Calculations on Na2Li2SSe (R3m) with DFT (PBE) yield a mean atomic volume of 21.3 A^3/atom.

With SevenNet-0 (machine-learned potential), we obtain for Sn₂NbZrO₆ (P4/mmm, no. 123) a mean atomic volume of 14.3 A^3/atom.

Calculations on CsTlIBr (P4/mmm, no. 123) with DFT-LDA yield a mean atomic volume of 43.3 A^3/atom.

Calculations on rock-salt LuSe (Fm-3m) with DFT (PBE) yield a mean atomic volume of 22.5 A^3/atom. In experiments on LuSe (Fm-3m), the volume is 21.67 Å³/atom (diffraction).

With DFT (PBEsol), we obtain for TiNbN2 (P4/mmm) a mean atomic volume of 10.1 A^3/atom.

With DFT (PBE), we obtain for cubic Ba₂BiTaO₆ (Fm3̄m, no. 225) (-2% [001] uniaxial strain) a mean atomic volume of 16.2 A^3/atom.

With PBE+D4, we obtain for BiSe₃ (R3m, no. 160) a mean atomic volume of 25.2 A^3/atom.

Calculations on GeSi₄C (Imm2, no. 44) with PET-OMat-S (machine-learned potential) yield a mean atomic volume of 17.3 A^3/atom.

Calculations on palladium ditelluride (P3̄m1, no. 164) with PET-OMAD-S (machine-learned potential) yield a mean atomic volume of 23.8 A^3/atom. In experiments on it, the volume is 23.90 Å³/atom (113 K, diffraction).

With DFT-LDA, we obtain for TiV₂Si₆ (C222, no. 21) a mean atomic volume of 12.7 A^3/atom.

With DFT (PBEsol), we obtain for inverse Heusler Mn2CoSi (F-43m) a mean atomic volume of 10.8 A^3/atom.

With DFT (PBE), we obtain for titanium monosilicide (Cmmm, no. 65) a mean atomic volume of 14.6 A^3/atom.

Calculations on InGaN2 (P63mc) (at 6 GPa) with GFN1-xTB (tight binding) yield a mean atomic volume of 13.2 A^3/atom.

With vdW-DF-C09, we obtain for Ag2HgSnSe4 (I-42m) a mean atomic volume of 27.7 A^3/atom. Measurements on Ag2HgSnSe4 (Pmn21) find a volume of 27.13 Å³/atom (diffraction).

With DFT (PBEsol), we obtain for Ba₂SrZr₃O₉ (Cmmm, no. 65) a mean atomic volume of 14.5 A^3/atom.

With EAM (force field), we obtain for Ti₂Ag (I4/mmm, no. 139) (-1.5% [110] uniaxial strain) a mean atomic volume of 17.9 A^3/atom.

Calculations on delta1-molybdenum mononitride with PBE+rVV10L yield a mean atomic volume of 10.1 A^3/atom. In experiments on MoN (P63mc), the volume is 10.01 Å³/atom (diffraction).

With PBE+D3(BJ), we obtain for ordered W₀.₇₅Mo₀.₂₅SSe (Pm, no. 6) (-0.75% [010] uniaxial strain) a mean atomic volume of 18.5 A^3/atom.

Calculations on ordered MgS₀.₈₇₅Se₀.₁₂₅ (P3m1, no. 156) (+0.5% [0001] uniaxial strain) with PET-OMat-S (machine-learned potential) yield a mean atomic volume of 23.6 A^3/atom.

With DFT (PBEsol), we obtain for Co₃NiSi₈ (Cmmm, no. 65) ((001) biaxial strain, ε = -3%) a mean atomic volume of 12.1 A^3/atom.

Calculations on ordered InAs₀.₂₅Sb₀.₇₅ (P3m1, no. 156) with PBE+D3(BJ) yield a mean atomic volume of 33.7 A^3/atom.

With r2SCAN meta-GGA, we obtain for Hf2ZrCN (R3m) (-0.5% biaxial strain in the (0001) plane) a mean atomic volume of 14.6 A^3/atom.

Calculations on ordered Ga₀.₇₅Al₀.₂₅P₀.₇₅As₀.₂₅ (Cm, no. 8) ((001) biaxial strain, ε = +3%) with DFT (PBE) yield a mean atomic volume of 22.4 A^3/atom.

Calculations on hexagonal yttrium monoaluminate (P6₃/mmc, no. 194) with DFT (PBE) yield a mean atomic volume of 12.0 A^3/atom. Measurements on YAlO3 (P63/mmc) find a volume of 12.34 Å³/atom (diffraction).

Calculations on ordered Mg₀.₅Zn₀.₅O (P4/mmm, no. 123) with DFT (PBEsol) yield a mean atomic volume of 9.6 A^3/atom.

With PET-OMat-S+D3(BJ) (machine-learned potential), we obtain for sinoite (disilicon dinitride oxide) ((010) biaxial strain, ε = +3%) a mean atomic volume of 12.4 A^3/atom. In the lab, unstrained Si2N2O (Cmc21) shows a volume of 11.70 Å³/atom (diffraction).

With DFT (PBEsol), we obtain for PbZnS₂ (Cm, no. 8) ((010) biaxial strain, ε = -1.5%) a mean atomic volume of 23.5 A^3/atom.

Calculations on NbSi₅C₃Ge₃ (P3m1, no. 156) ((0001) biaxial strain, ε = +3.6%) with DFT (PBE) yield a mean atomic volume of 16.8 A^3/atom.

With RPBE, we obtain for CsCl-type BeNi a mean atomic volume of 9.2 A^3/atom.

Calculations on Cr2As (P4/nmm) (+1% biaxial strain in the (001) plane) with DFT-LDA yield a mean atomic volume of 12.5 A^3/atom. Experiment gives unstrained Cr2As (P4/nmm) a volume of 13.64 Å³/atom (diffraction).

With DFT (PBE), we obtain for NaBiTe₂ (R3̄m, no. 166) a mean atomic volume of 33.7 A^3/atom.

With DFT (PBEsol), we obtain for ordered Ba₀.₅Sr₀.₅TiO₃ (I4mm, no. 107) (+2% [100] uniaxial strain) a mean atomic volume of 12.4 A^3/atom.